First-principles data

[r2SCAN meta-GGA] Y4B3 in Pmmm, spin-unpolarized: volume = 20 Å³/atom
[r2SCAN meta-GGA] Co4Ni in P213: volume = 11 Å³/atom
[r2SCAN+rVV10] LaMg2AsS5 in P-1: volume = 21 Å³/atom
[r2SCAN meta-GGA] Hf3MoN6 in P1: volume = 12 Å³/atom
[r2SCAN+rVV10] CrTa19Nb4S16 in Pm: volume = 18 Å³/atom
[r2SCAN meta-GGA] BaY2Mg2C3 in P-1: volume = 23 Å³/atom
[r2SCAN meta-GGA] scheelite scandium vanadate: volume = 10 Å³/atom; vs expt.: ScVO4 (I41/amd): volume 11.79 Å³/atom (296 K, diffraction)
[r2SCAN+U] Bi25FeO40 in P23: volume = 16 Å³/atom
[r2SCAN meta-GGA] FeNi2Ge2 in Cm: volume = 13 Å³/atom
[r2SCAN+rVV10] hafnium pentatelluride in P-3m1, spin-unpolarized: volume = 33 Å³/atom; vs expt.: HfTe5 (Cmcm): volume 32.95 Å³/atom (diffraction)
[r2SCAN meta-GGA] Ge3MoO9 in P1: volume = 11 Å³/atom
[r2SCAN+U] Co5AsO8 in C2/m: volume = 11 Å³/atom
[r2SCAN meta-GGA] Mn2Ti3N5 in I4/mmm: volume = 10 Å³/atom
[r2SCAN meta-GGA] ThCuAsSe in P-3m1: volume = 25 Å³/atom
[r2SCAN+U] CoPd2HfO6 in C2/m: volume = 11 Å³/atom
[r2SCANh] Pb3(AsO4)2 in C2/c: volume = 15 Å³/atom; vs expt.: Pb3(AsO4)2 (P21/c): volume 15.04 Å³/atom (diffraction)